Calculated properties

Compound  Case  Method  Volume [Å³/atom]  experiment
face-centered cubic iridium  at 5 GPa  PET-OMAD-S (machine-learned potential)  14  Ir (Fm-3m) at ambient pressure: volume 14.15 Å³/atom (diffraction)